DFT results

Crystal & Space group & System & Functional & Remark & Computed smallest direct gap [eV] & measured \\
\hline
HfGeSi₄N₈ & R3m, rhombohedral & (101̄0) in-plane biaxial strain of -3% & PBE0@PBE & - & 3.393 & - \\
theta-Al₂O₃ & - & biaxially strained by +1.6% in the (001) plane, cell otherwise fixed & SCAN & - & 5.343 & unstrained Al2O3 (R-3c): band gap = 8.8 eV \\
PbSnSSe & P-6m2 & at 0.5 GPa & rev-vdW-DF2 & doubtful: the gap is so narrow that the bands may be crossed or inverted & 0.415 & - \\
CuAu-ordered AlGaN2 & P-4m2 & - & HSE06@PBE & - & 4.367 & - \\
double perovskite LiBa2ReO6 & Fm-3m & - & GW (G₀W₀@PBE) & - & 3.448 & - \\
WMoO6 & P21 & +2.4% biaxial strain in the (001) plane & PBE0@PBE & - & 3.462 & - \\
ilmenite-type ZnSnO₃ & - & (101̄0) in-plane biaxial strain of +0.5% & DFT-PBEsol & - & 1.430 & unstrained ZnSnO3 (R-3): band gap = 3.7 eV (powder, optical absorption) \\
ScInO₃ & R3c, rhombohedral & - & DFT-PBE & - & 2.880 & - \\
ZnTiBi₂ & P3m1, trigonal & (0001) in-plane biaxial strain of +2.4% & PBE+SOC & - & 0.533 & - \\
Al₃B₅N₈ & Imm2, orthorhombic & at a pressure of 1.5 GPa & PBE+D3(BJ) & - & 1.750 & - \\
chalcopyrite AgAlTe₂ & - & - & PBEsol+D3 & - & 1.218 & band gap = 2.2 eV (chalcopyrite) \\
BaSb2O6 & P-31m & -3.6% biaxial strain in the (11-20) plane, other dimensions held & HSE06@PBE & - & 5.158 & - \\
HfSnS₃Se & P3m1, trigonal & - & optB88-vdW & - & 1.397 & - \\
Ga₂TeSe & P3m1, trigonal & at a pressure of 4 GPa & HSE06@PBE & - & 0.913 & GaTe0.5Se0.5 (alloy, monoclinic, C2/m): band gap = 1.8 eV (nanostructure, photoluminescence) \\
AlB3N4 & Imm2 & - & rSCAN & - & 3.269 & - \\
Zn₂SeTe & R3m, rhombohedral & (0001) in-plane biaxial strain of -2% & HSE06@PBE & - & 1.246 & unstrained ZnSe0.5Te0.5 (alloy, F-43m): band gap = 2.12 eV \\